A neutral Mg vacancy in MgZnO2 (space group P-4m2) (32-atom cell) was studied in vdW-DF2, where its calculated widest gap near the Fermi level equals 1.656 eV and its calculated gap between filled and empty levels equals 0.000 eV. In the lab, Mg0.5Zn0.5O (alloy) shows a band gap of 4.5 eV (film).

Within PET-OMAD-S (machine-learned potential), Mo substituting for Nb in NbCuIn2 (space group P4/mmm) (1 in 8) is found to have a substitution energy of 0.93 eV.

Within OFR2, a neutral Hf-site vacancy (15-fold site) in Mo$_{5}$Hf$_{5}$Ge$_{6}$ (space group P321) (32-atom host supercell) is found to have a density of states within about 0.4 eV of the Fermi level of 0.608 states/eV per atom.

Within r2SCAN+D3(BJ), the (001) surface of ScRu4Sn6 (space group I-42m) (4.9 Å film) (remark: doubtful) is found to have a density of states within about 0.2 eV of the Fermi level of 0.914 states/eV per atom.

Mo substituting for Ru in Ru2CoNi2Al5 (space group P4/mmm) (1 in 8) was studied in DFT (r2SCAN) (remark: doubtful), where its largest spin moment on one atom equals 1.409 μB.

Within revPBE0, a substitutional Ca impurity at the Ta site in M'-yttrium tantalate (space group P2/c) (1 in every 4 substituted) is found to have a calculated widest gap near the Fermi level of 3.143 eV, a calculated gap between filled and empty levels of 0.501 eV, a net spin moment of the cell of 3 μB and a largest spin moment on one atom of 0.695 μB. Measurements on YTaO4 (P2/c) find an optical gap of 5.1 eV (at an unstated temperature, from absorption and luminescence, on a powder).

Within DFT (r2SCAN), GaIn$_{3}$ScN$_{5}$ (space group Imm2) is found to have a calculated smallest direct gap of 0.766 eV.

A substitutional Mo impurity at the Cr site (8-fold site) in Cr$_{5}$Ge$_{3}$C (space group P6$_{3}$/mcm) (1 in every 20 substituted) was studied in DFT-PBEsol, where its lattice constant a equals 7.027 Å, its lattice constant c equals 4.942 Å, its mean distance from the doped site to its 8 nearest neighbours equals 2.525 Å and its change in volume per atom equals 1.381 %.

Within DFT-PBEsol, neutral Rh on the vanadium site in Rh$_{7}$V (space group Fm$\bar{3}$m) (32-atom host supercell) is found to have a density of states within about 0.4 eV of the Fermi level of 1.152 states/eV per atom.

Within hybrid DFT (HSE06), a neutral B-on-Ga antisite (site 1 of 2) in Ga2Al2BAs5 (space group R3m) (40-atom cell, from the pure elements) (remark: doubtful: it includes the strain energy of another functional's geometry) is found to have a defect formation energy of 1.57 eV.

Within PET-OMat-S (machine-learned potential), a neutral Mn-site vacancy (14-fold site) in Ga$_{4}$Mn$_{3}$ (space group R$\bar{3}$m) (28-atom supercell, Ga-rich conditions) is found to have a defect formation energy of 0.53 eV.

Within r2SCAN+SOC, Pd6CuBi (space group P4/mmm) is found to have a density of states within about 0.4 eV of the Fermi level of 0.846 states/eV per atom.

PdTi$_{4}$S$_{8}$ (space group I$\bar{4}$m2) was studied in MACE-MPA-0 (machine-learned potential), where its energy of formation equals -1.18 eV/atom.

the PdTa (110) surface (space group P4/mmm) (3.9 Å thick film) was studied in hybrid DFT (HSE06) (remark: doubtful: it includes the strain energy of another functional's geometry), where its surface energy equals 2.37 J/m2.

The (110) surface of MoMn2Al (space group P4/mmm) (6.2 Å film) was studied in vdW-DF-C09 (remark: doubtful), where its work function equals 4.61 eV.

Within DFT (r2SCAN), a substitutional Zn impurity at the Au site in Au$_{4}$Pd$_{2}$Ca (space group I4/mmm) (1 in every 16 substituted) is found to have a density of states within about 0.4 eV of the Fermi level of 0.316 states/eV per atom.

Ti$_{5}$Zr$_{5}$Ge$_{6}$ (space group Amm2) was studied in hybrid DFT (HSE06), where its density of states within about 0.4 eV of the Fermi level equals 0.410 states/eV per atom.

A neutral As vacancy (6-fold site) in CaPd6As4 (space group P-6m2) (33-atom cell) was studied in TM, where its density of states within about 0.4 eV of the Fermi level equals 0.546 states/eV per atom.

Within vdW-DF-C09, the Al$_{4}$RuMo (100) surface (space group Cmmm) (6.8 Å thick film) is found to have a work function of 4.30 eV.

the MnSrF$_{6}$ (11$\bar{2}$0) surface (space group R$\bar{3}$m) (10.7 Å thick film) was studied in r2SCAN+rVV10, where its calculated band gap equals 3.02 eV.

Within BLYP, La substituting for Zr in ZrW2O8 (space group Pmn21) (1 in 4) is found to have a calculated widest gap near the Fermi level of 3.329 eV and a calculated gap between filled and empty levels of 0.000 eV. In the lab, undoped ZrW2O8 (P213) shows a band gap of 4.0 eV.

Within EV93, the neutral Cu interstitial in Sn$_{2}$Cd$_{2}$K$_{3}$Rb (space group Pm) (32-atom host supercell) is found to have a calculated gap between filled and empty levels of 0.000 eV.

Within DFT (r2SCAN), PdYAs$_{2}$ (space group P4/nmm) is found to have a volume of 19.6 Å³/atom.

the Ru$_{4}$WV$_{5}$ (101) surface (space group P4/mmm) (11.7 Å thick film) was studied in r2SCAN+SOC, where its work function equals 4.04 eV.

Within DFT (r2SCAN), a neutral Si-site vacancy (site 6 of 10) in SnSi$_{5}$ (space group P1) (36-atom host supercell) is found to have a mean outward shift of the defect site's first shell of neighbours of -0.596 Å and a largest shift of a host atom of 2.215 Å.

Within hybrid DFT (HSE06), Cl substituting for I (site 1 of 2) in Na2GaI3 (space group C2/m) (1 in 15) is found to have a calculated widest gap near the Fermi level of 3.361 eV and a calculated gap between filled and empty levels of 3.361 eV.

Pd$_{3}$Se$_{4}$ (space group C2/m) was studied in DFT (r2SCAN), where its density equals 7.642 g/cm³, its mean distance to the nearest neighbour equals 2.548 Å, its lattice constant a equals 12.86 Å, its lattice constant b equals 3.833 Å, its lattice constant c equals 6.396 Å and its β of the conventional cell equals 118.9 °.

Cu$_{4}$PtSr (space group P$\bar{6}$m2) was studied in DFT (LDA), where its density of states within about 0.4 eV of the Fermi level equals 0.287 states/eV per atom.

Hg$_{2}$CdTe$_{3}$ (space group I$\bar{4}$m2) was studied in DFT-PBEsol, where its energy of formation equals -0.22 eV/atom.

Within hybrid DFT (HSE06), the Sn$_{2}$In$_{3}$Mg (010) surface (space group Cmmm) (21.4 Å thick film) is found to have a calculated band gap of 0.00 eV.

Within DFT (r2SCAN), a (110)-oriented surface of potassium fluoride (KF) (space group Pm$\bar{3}$m) (6.7 Å thick film) is found to have a surface energy of 0.38 J/m2.

Within hybrid DFT (HSE06), TiTe$_{4}$ (space group P4/mcc) is found to have a volume of 29.4 Å³/atom.